Simulation summary

| Formula | Space group | System | Functional | Remark | Result | experiment |
|---|---|---|---|---|---|---|
| tetragonal Al5FeMn4 (103) surface | P4/mmm | - | RPBE | on (103), next to Al and Mn | RPBE dissociative adsorption energy of N2 (adjacent fragments) -1.09 eV | - |
| tetragonal SnZr16Si7 | I422 | - | r2SCAN | - | K_0 128 GPa | - |
| orthorhombic Ga9Zn2Li3 (013) surface | Immm | - | r2SCAN | on (013), with the saddle 0.36 eV below the gas | ΔE‡_diss from H2O(g) (r²SCAN) 0.00 eV | - |
| orthorhombic boron nitride | Fmm2 | - | r²SCAN+D4 | - | net magnetization 0.0 Bohr magnetons per atom | - |
| NbPd4Pt4 | I4/mmm | interstitial O | r2SCAN | - | single-atom oxygen binding energy in the host -0.76 eV; relaxation volume Ω_rel of an interstitial oxygen atom 12.9 Å³; total magnetic moment of the cell with one extra O atom relative to the pristine cell 0.00 Bohr magnetons | - |
| rhombohedral AlZnAsSe (11-20) surface | R3m | - | the study of adsorption in HSE06+D4 (starting from r²SCAN+rVV10's structures) | - | oxygen adsorption energy E_ads at the HSE06-D4 level 0.20 eV | - |
| cubic OsTcV2 | Fm-3m | - | r2SCAN | - | G 144 GPa; Young's modulus of elasticity 370 GPa | - |
| orthorhombic Fe2TaB2 | Pmc21 | - | r2SCAN | - | G 164 GPa; Young's modulus of elasticity 403 GPa | - |
| ullmannite-type IrSbSe | - | - | DD-r²SCANH with spin-orbit coupling | - | calculated electronic band gap 1.7 eV | - |
| monoclinic InMg2AgSe4 | Cm | neutral Ag vacancy | r²SCAN+rVV10 | - | ΔM_tot per vacancy 0.00 Bohr magnetons | - |
| tetragonal Ga4Co2Mn | P4/mmm | neutral Mn vacancy | r2SCAN | - | ΔM_tot per vacancy 2.01 Bohr magnetons | - |
| tetragonal Sc2YLiTe4 | I4/mmm | - | r²SCAN+rVV10 | - | density ρ 5.50 g/cm^3; energy relative to competing phases 46 meV/atom; E_coh 4.45 eV per atom; N(E_F) 0.48 per eV per atom | - |
| SrAs2S4 | P1 | neutral S vacancy | r2SCAN | - | ΔM_tot per vacancy 0.00 Bohr magnetons | - |
| alpha-tellurium(IV) oxide | P41212 | spin-paired calculation | r2SCAN | - | density ρ 5.86 g/cm^3; E_coh 3.71 eV per atom | TeO2 (P41212): cohesive energy = 3.57 eV per atom (heats of formation); TeO2 (α (paratellurite), P41212): density = 6 g/cm³ (single crystal) |
| orthorhombic Sn3NaP3 | Pmc21 | - | HSE06 | - | calculated smallest direct band-gap energy E_g,dir 1.92 eV | - |
| aragonite (calcium carbonate) | - | - | DD-r²SCANH | - | calculated electronic band gap 8.6 eV | - |
| monoclinic CdAg2SiTe2Se2 | C2 | - | r²SCAN+rVV10 | - | density ρ 5.72 g/cm^3; energy relative to competing phases 61 meV/atom; E_coh 3.14 eV per atom | - |
| hexagonal SnNi3 | P63/mmc | - | PBEsol | - | mean atomic volume 12 Å3/atom | volume = 12.89 Å³/atom (diffraction) |
| orthorhombic cesium monoantimonide | P212121 | - | r²SCAN+rVV10 | - | enthalpy of formation -0.6 eV per atom | - |
| Pd4Au3Pb | Fmmm | - | r2SCAN | - | mean atomic volume 17 Å3/atom | - |
| orthorhombic AlCrNb | Amm2 | - | LDA | - | net magnetization 0.0 Bohr magnetons per atom | - |
| monoclinic Al7Cu4BiO16 | P2/m | - | r²SCAN+U | - | enthalpy of formation -2.3 eV per atom | - |
| tetragonal Zr8Sc2O19 | P-4m2 | - | r2SCAN | - | ε_elec from r2SCAN 5.01 | - |
| tetragonal Ir7Fe | P4/mmm | - | r2SCAN | - | K_0 339 GPa | - |